Relaxed structures from a DFT study of Si on O's site in NbO2 (I41/a)

They can include metastable forms and reference structures, such as a clean host or a free molecule. Learned potentials proposed many of the starting structures, and made any amorphous part.

A periodic cell (Nb32O63Si), relaxed in DD-RSH-CAM with forces of up to 0.20 eV/Å left:
96
Lattice="-6.8629 -6.8629 -2.9952 -6.8629 6.8629 -2.9952 0 0 -11.981" pbc="T T T"
Si -13.289 0.189 -16.862
O -10.195 1.583 -15.058
Nb -8.652 4.789 -15.066
O -10.575 -1.734 -14.986
O -6.993 -5.377 -14.919
O -7.03 1.708 -14.95
Nb -8.67 -1.618 -14.829
Nb -5.101 -1.789 -13.683
Nb -8.62 1.867 -13.712
Nb -5.084 4.961 -13.583
O -8.463 -3.201 -13.519
O -8.56 -0.14 -13.463
O -5.159 0.295 -13.487
O -5.211 2.986 -13.476
O -12.032 0.23 -13.375
O -8.624 3.791 -13.328
O -5.112 -3.69 -13.221
Nb -8.421 -1.655 -12.131
O -7.252 -5.093 -11.984
O -10.384 -1.757 -11.951
Nb -5.368 1.515 -12.028
O -3.22 1.626 -12.014
O -9.968 1.724 -11.998
O -7.241 1.716 -11.995
Nb -5.307 -5.292 -11.918
O -3.711 -1.715 -11.939
O -6.494 -1.643 -11.947
O -6.539 5.033 -11.927
Nb -11.861 1.687 -11.81
Nb -8.415 5.157 -11.749
O -5.121 3.057 -10.703
O -1.221 -0.259 -10.552
Nb -1.825 1.781 -10.608
O -8.561 -3.077 -10.477
O -8.57 -0.294 -10.483
O -12.002 0.148 -10.52
O -5.175 0.424 -10.499
O -8.629 3.637 -10.502
O -5.171 -3.713 -10.406
Nb -8.585 -4.977 -10.282
Nb -5.122 -1.823 -10.341
Nb -8.621 1.599 -10.333
Nb -5.131 5.049 -10.254
O -3.598 -1.574 -9.074
O -3.147 1.771 -9.053
O -7.073 -5.136 -9.006
O -10.558 -1.703 -8.974
O -6.645 -1.645 -9.037
O -10.109 1.745 -8.953
O -7.059 1.801 -9.028
Nb -5.061 2.053 -8.99
O -6.716 5.093 -8.933
Nb -8.687 -1.689 -8.794
Nb -8.573 1.871 -7.673
Nb -5.112 4.987 -7.696
Nb -5.113 -1.524 -7.643
O -11.972 0.356 -7.553
O -5.145 0.387 -7.554
O -5.153 -3.621 -7.506
O -1.717 -0.149 -7.508
O -8.577 3.792 -7.495
O -8.547 -3.219 -7.407
O -8.568 -0.136 -7.427
Nb -11.974 -1.52 -7.257
O -5.106 3.035 -7.304
Nb -5.299 -5.19 -6.208
Nb -1.837 -1.69 -6.157
Nb -8.411 -1.65 -6.126
O -7.224 -5.229 -5.983
O -6.519 -1.663 -5.973
O -3.759 -1.708 -5.979
O -7.182 1.725 -6.013
O -3.229 1.687 -5.993
O -9.984 1.805 -6
O -6.482 5.136 -5.976
Nb -8.384 5.253 -5.953
O -10.437 -1.717 -5.866
Nb -5.309 1.687 -5.749
O -8.587 3.672 -4.778
O -5.29 -3.787 -4.689
Nb -1.716 1.664 -4.651
O -8.556 -0.268 -4.474
O -1.676 -0.315 -4.492
O -5.031 3.21 -4.481
Nb -8.576 -5.039 -4.368
O -8.514 -3.18 -4.44
O -5.094 0.173 -4.447
Nb -5.116 -1.856 -4.274
Nb -8.569 1.716 -4.301
Nb -5.023 1.708 -3.15
O -6.733 4.795 -3.104
O -6.682 -1.715 -3.022
O -3.528 -1.649 -2.999
Nb -4.903 -4.617 -2.941
O -3.054 1.668 -2.938
O -1.629 -0.42 -1.45

A periodic cell (Nb32O63Si, charge +1, net moment 1 μB), relaxed in DD-RSH-CAM with forces of up to 0.16 eV/Å left:
96
Lattice="-6.8629 -6.8629 -2.9952 -6.8629 6.8629 -2.9952 0 0 -11.981" pbc="T T T"
Si -13.406 0.135 -17.059
O -10.565 -1.669 -14.954
O -10.154 1.613 -15.016
O -7.095 1.668 -14.889
Nb -8.546 -1.633 -14.764
Nb -5.105 -1.837 -13.719
Nb -8.66 1.845 -13.67
O -8.529 -3.152 -13.508
O -12.126 0.198 -13.489
O -5.126 0.271 -13.48
O -5.183 3.01 -13.475
O -8.57 3.758 -13.498
Nb -8.468 -5.127 -13.365
O -8.559 -0.15 -13.37
O -5.149 -3.776 -13.31
Nb -5.049 4.858 -13.207
Nb -5.457 -5.438 -12.171
Nb -1.915 -1.761 -12.17
Nb -8.444 -1.669 -12.083
O -10.464 -1.724 -11.982
O -6.51 -1.682 -11.958
O -3.751 -1.717 -12.004
Nb -5.231 1.442 -11.97
O -9.99 1.695 -12.006
O -7.122 1.678 -11.967
O -6.591 4.983 -11.985
O -2.986 1.646 -11.935
Nb -11.881 1.66 -11.924
Nb -8.577 5.142 -11.784
O -7.325 -4.983 -11.694
O -5.038 3.04 -10.736
O -1.334 -0.379 -10.595
O -12.039 0.155 -10.594
O -5.2 -3.751 -10.455
O -8.573 -0.292 -10.471
O -5.098 0.375 -10.46
O -8.647 3.624 -10.537
O -8.619 -3.076 -10.429
Nb -5.207 -1.916 -10.326
Nb -8.544 1.59 -10.345
Nb -5.177 5.037 -10.309
Nb -8.626 -4.96 -10.19
Nb -12.01 1.703 -9.314
O -10.657 -1.682 -9.179
O -3.629 -1.643 -9.133
O -6.673 -1.647 -8.962
O -10.067 1.755 -8.969
O -7.003 1.824 -9.045
Nb -5.002 2.028 -8.985
O -6.751 5.09 -8.962
O -7.207 -5.134 -8.946
O -3.103 1.838 -8.915
Nb -8.72 -1.687 -8.728
Nb -8.516 1.844 -7.683
Nb -5.167 4.988 -7.75
O -5.124 -3.641 -7.621
Nb -5.172 -1.522 -7.603
O -5.109 0.401 -7.565
O -8.633 -3.299 -7.499
Nb -11.635 -1.484 -7.511
O -1.746 -0.173 -7.511
O -11.792 0.37 -7.504
O -8.544 3.775 -7.465
O -8.559 -0.081 -7.392
O -5.108 3.057 -7.311
Nb -8.567 -1.703 -6.168
O -6.562 -1.705 -6.098
Nb -1.862 -1.707 -6.144
O -3.794 -1.726 -5.976
O -7.166 1.73 -5.992
O -9.939 1.869 -5.966
O -7.087 -5.225 -5.92
O -3.187 1.69 -5.921
O -6.405 5.173 -5.937
Nb -5.294 1.709 -5.77
Nb -8.367 5.136 -5.832
O -10.665 -1.672 -5.745
O -5.27 -3.781 -4.763
Nb -8.577 -5.017 -4.563
O -8.568 -0.309 -4.516
O -1.707 -0.33 -4.506
O -5.139 0.169 -4.466
O -8.43 3.611 -4.506
O -8.547 -3.129 -4.428
O -5.094 3.253 -4.428
Nb -5.103 -1.867 -4.313
Nb -8.595 1.574 -4.316
Nb -1.735 1.581 -4.301
Nb -5.15 1.693 -3.188
O -7.09 -5.434 -3.109
O -6.668 -1.695 -3.058
Nb -4.89 -4.673 -3.044
O -3.504 -1.728 -3.007
O -6.345 5.517 -2.906
O -3.211 1.668 -2.836
O -1.658 -0.254 -1.476

A periodic cell (Nb32O63Si, charge +1, net moment 1 μB), relaxed in DD-RSH-CAM:
96
Lattice="-6.8629 -6.8629 -2.9952 -6.8629 6.8629 -2.9952 0 0 -11.981" pbc="T T T"
Si -13.315 0.21 -16.873
Nb -8.658 5.052 -15.188
O -10.158 1.587 -15.065
O -10.583 -1.705 -14.994
O -7.075 1.686 -14.957
O -6.972 -5.348 -14.901
Nb -8.666 -1.62 -14.829
Nb -5.091 -1.758 -13.671
Nb -8.626 1.85 -13.667
Nb -5.083 4.952 -13.588
O -8.452 -3.199 -13.515
O -5.16 0.311 -13.495
O -5.245 2.995 -13.491
O -8.555 -0.15 -13.398
O -12.015 0.237 -13.376
O -8.615 3.74 -13.426
O -5.084 -3.656 -13.189
Nb -8.421 -1.67 -12.109
O -7.207 -5.164 -12.039
O -10.39 -1.773 -11.956
Nb -5.374 1.527 -12.026
O -9.971 1.721 -11.985
O -7.245 1.71 -11.976
O -3.239 1.67 -12.018
O -6.518 5.101 -11.953
O -6.491 -1.646 -11.948
O -3.715 -1.645 -11.927
Nb -5.297 -5.202 -11.806
Nb -11.87 1.7 -11.79
Nb -8.423 5.12 -11.785
O -5.14 3.073 -10.716
O -1.236 -0.239 -10.586
Nb -1.847 1.8 -10.621
O -8.54 -3.117 -10.501
O -8.568 -0.314 -10.49
O -11.997 0.158 -10.508
O -5.175 0.416 -10.498
O -8.607 3.619 -10.514
O -5.145 -3.682 -10.408
Nb -8.59 -5.022 -10.286
Nb -5.121 -1.753 -10.333
Nb -8.628 1.584 -10.315
Nb -5.132 5.051 -10.254
O -3.581 -1.579 -9.081
O -3.16 1.757 -9.068
O -7.061 -5.135 -9.024
O -10.569 -1.723 -8.98
O -6.634 -1.65 -9.027
O -7.06 1.776 -9.022
Nb -5.076 2.06 -8.997
O -10.116 1.723 -8.935
O -6.716 5.092 -8.935
Nb -8.685 -1.721 -8.802
Nb -8.576 1.852 -7.66
Nb -5.118 4.99 -7.692
Nb -5.103 -1.515 -7.631
O -5.142 -3.62 -7.488
O -1.704 -0.175 -7.549
O -12 0.324 -7.537
O -5.135 0.384 -7.546
O -8.581 3.754 -7.482
O -8.543 -3.247 -7.438
O -8.574 -0.18 -7.439
Nb -11.977 -1.522 -7.297
O -5.12 3.035 -7.312
Nb -5.301 -5.181 -6.197
Nb -8.397 -1.709 -6.157
Nb -1.827 -1.698 -6.159
O -7.217 -5.184 -5.987
O -6.504 -1.681 -5.98
O -3.751 -1.711 -5.971
O -7.195 1.699 -6.004
O -3.232 1.69 -6
O -9.993 1.778 -5.985
O -6.484 5.127 -5.989
O -10.453 -1.765 -5.9
Nb -8.396 5.147 -5.853
Nb -5.308 1.684 -5.754
Nb -1.708 1.578 -4.661
O -5.258 -3.79 -4.648
O -8.62 3.574 -4.627
O -8.568 -0.322 -4.523
O -1.679 -0.317 -4.492
O -5.07 3.208 -4.498
Nb -8.582 -5.025 -4.388
O -8.506 -3.138 -4.432
O -5.112 0.177 -4.446
Nb -5.111 -1.847 -4.266
Nb -8.571 1.598 -4.314
Nb -5.012 1.718 -3.155
O -6.71 4.864 -3.085
O -6.681 -1.697 -3.001
O -3.519 -1.648 -3.02
O -3.069 1.7 -2.952
Nb -4.903 -4.592 -2.896
O -1.619 -0.239 -1.45

A periodic cell (Nb32O63Si, charge +3, net moment 1 μB), relaxed in DD-RSH-CAM with forces of up to 0.20 eV/Å left:
96
Lattice="-6.8629 -6.8629 -2.9952 -6.8629 6.8629 -2.9952 0 0 -11.981" pbc="T T T"
Si -13.362 -0.266 -15.992
Nb -8.513 5.072 -15.222
O -7.254 -5.052 -15.105
O -10.603 -1.606 -15.125
O -10.147 1.691 -15.006
Nb -8.698 -1.599 -14.876
O -7.076 1.717 -14.924
Nb -4.893 4.762 -13.783
Nb -8.646 1.884 -13.664
O -5.21 -3.646 -13.552
O -8.519 -3.135 -13.594
O -12.028 0.303 -13.491
O -5.115 0.288 -13.457
O -5.091 2.928 -13.462
Nb -8.325 -5.052 -13.418
Nb -5.123 -1.645 -13.361
O -8.555 -0.141 -13.439
O -8.589 3.753 -13.42
Nb -12 -1.611 -13.308
Nb -8.601 -1.658 -12.176
Nb -5.335 -5.154 -12.092
O -9.995 1.681 -11.996
O -2.927 1.703 -11.96
O -6.56 5.262 -11.971
O -10.51 -1.691 -11.889
O -6.643 -1.709 -11.934
O -3.622 -1.736 -11.903
O -7.189 1.701 -11.941
O -7.294 -4.686 -11.817
Nb -11.885 1.703 -11.796
Nb -5.359 1.66 -11.829
Nb -5.177 -1.882 -10.638
O -5.064 3.244 -10.62
O -8.669 -3.025 -10.478
O -8.564 -0.324 -10.522
O -1.266 -0.306 -10.459
O -5.087 0.214 -10.468
O -8.64 3.559 -10.508
O -5.143 -3.743 -10.433
O -12.048 0.186 -10.438
Nb -8.617 1.587 -10.283
Nb -8.617 -4.972 -10.248
O -3.8 -1.674 -9.152
Nb -5.035 1.735 -9.163
O -3.018 1.728 -9.145
O -7.071 -5.121 -9.027
O -10.583 -1.703 -8.954
O -6.491 -1.694 -9.001
O -7.043 1.739 -8.97
O -6.657 5.117 -9.006
Nb -8.471 -1.713 -8.881
O -10.141 1.683 -8.896
Nb -1.892 -1.739 -8.72
O -1.71 -0.087 -7.56
Nb -8.594 1.845 -7.631
Nb -5.155 4.994 -7.629
O -5.089 -3.609 -7.493
O -8.503 -3.227 -7.47
Nb -4.807 -1.568 -7.459
O -8.519 -0.203 -7.476
O -5.049 0.324 -7.529
O -5.114 3.082 -7.486
O -8.605 3.758 -7.501
Nb -11.902 -1.587 -7.444
O -12.114 0.319 -7.448
Nb -5.27 -5.143 -6.168
Nb -8.287 -1.704 -6.208
Nb -1.849 -1.694 -6.195
O -10.362 -1.733 -6.099
O -6.375 -1.727 -5.978
O -10.04 1.632 -5.971
O -7.201 1.703 -6.028
O -6.512 5.122 -6.015
O -7.219 -5.135 -5.934
Nb -11.958 1.679 -5.886
O -3.25 1.737 -5.95
Nb -8.419 5.14 -5.895
O -3.806 -1.713 -5.775
Nb -5.309 1.704 -5.825
O -8.501 -0.317 -4.567
Nb -1.703 1.589 -4.641
O -8.586 3.596 -4.631
Nb -8.688 -4.974 -4.499
O -5.181 -3.76 -4.466
O -8.59 -3.062 -4.53
O -1.717 -0.321 -4.485
O -5.155 0.168 -4.539
O -5.161 3.198 -4.49
Nb -8.616 1.59 -4.341
Nb -5.159 -1.868 -4.241
Nb -5.131 1.64 -3.187
O -6.602 -1.673 -2.993
O -3.717 -1.745 -2.99
O -3.111 1.72 -2.972
O -6.574 4.995 -2.953
O -1.697 -0.25 -1.534

A periodic cell (Nb32O63Si, charge +5, net moment 1 μB), relaxed in DD-RSH-CAM with forces of up to 0.15 eV/Å left:
96
Lattice="-6.8629 -6.8629 -2.9952 -6.8629 6.8629 -2.9952 0 0 -11.981" pbc="T T T"
O -7.346 -5.108 -15.177
O -10.71 -1.687 -15.041
O -10.144 1.696 -15.042
O -6.994 1.619 -14.948
Nb -8.726 4.868 -14.943
Nb -8.705 -1.744 -14.737
Nb -5.214 -1.621 -13.694
Nb -8.611 1.847 -13.684
O -5.268 -3.632 -13.522
O -8.553 -3.27 -13.463
O -8.634 -0.186 -13.468
O -12.032 0.396 -13.493
O -5.069 2.878 -13.473
Nb -8.272 -5.377 -13.43
Nb -5.236 4.697 -13.444
Nb -12.022 -1.486 -13.308
O -5.074 0.328 -13.292
O -8.51 3.804 -13.294
Nb -5.27 -5.199 -12.232
Nb -8.43 -1.715 -12.129
O -3.697 -1.825 -12.013
O -6.552 -1.678 -11.959
O -7.178 1.696 -11.963
O -3.046 1.674 -11.972
O -10.024 1.818 -11.984
O -6.503 5.178 -12.032
O -10.533 -1.67 -11.942
O -7.242 -5.137 -11.807
Nb -5.344 1.67 -11.721
Nb -8.507 5.185 -11.723
O -5.174 -3.787 -10.707
Nb -11.998 -1.517 -10.642
O -8.643 -3.051 -10.475
O -1.622 -0.379 -10.55
O -8.617 -0.32 -10.452
O -5.12 3.234 -10.527
O -8.53 3.64 -10.496
O -5.122 0.227 -10.425
O -12.038 0.419 -10.403
Nb -8.605 -4.964 -10.275
Nb -5.144 -1.854 -10.29
Nb -8.598 1.605 -10.27
O -3.537 -1.672 -9.064
Nb -4.926 1.768 -9.092
O -7.075 -5.036 -8.953
Nb -5.013 -4.776 -9.023
O -6.712 -1.778 -8.971
O -7.051 1.725 -8.971
O -3.008 1.679 -9.027
O -10.673 -1.698 -8.859
O -10.102 1.727 -8.948
O -6.627 5.174 -8.913
Nb -8.649 -1.679 -8.846
Nb -5.089 -1.855 -7.719
Nb -8.56 1.845 -7.661
O -12.081 0.333 -7.462
O -5.164 0.296 -7.546
O -5.142 3.208 -7.483
O -8.699 -3.21 -7.387
O -8.594 -0.198 -7.427
O -1.679 -0.166 -7.417
O -8.563 3.769 -7.421
O -5.153 -3.792 -7.309
Nb -5.28 1.71 -6.278
Nb -8.312 -1.727 -6.162
Nb -1.869 -1.727 -6.121
O -6.506 -1.721 -6.024
O -3.743 -1.731 -5.965
O -7.266 -5.135 -5.948
O -10.679 -1.422 -5.936
O -10.045 1.478 -5.93
O -7.153 1.734 -5.918
O -3.266 1.73 -5.939
O -6.478 5.142 -5.903
Nb -5.34 -5.198 -5.784
Si -10.449 0.066 -5.12
O -5.148 0.32 -4.73
Nb -1.73 1.697 -4.674
O -8.554 3.822 -4.678
O -8.767 -3.099 -4.579
O -5.195 -3.735 -4.479
O -8.931 -0.263 -4.528
O -1.669 -0.306 -4.483
O -5.132 3.026 -4.469
Nb -5.209 4.892 -4.488
Nb -5.16 -1.645 -4.302
Nb -8.512 1.931 -4.263
O -6.819 -1.686 -3.141
O -3.603 -1.668 -2.997
Nb -1.681 -1.532 -2.995
Nb -5.12 1.246 -3.029
O -3.131 1.56 -2.992
O -6.543 5.055 -2.995
Nb -5.416 -5.13 -2.848
O -1.699 -0.412 -1.497
Nb -1.98 1.895 -1.479
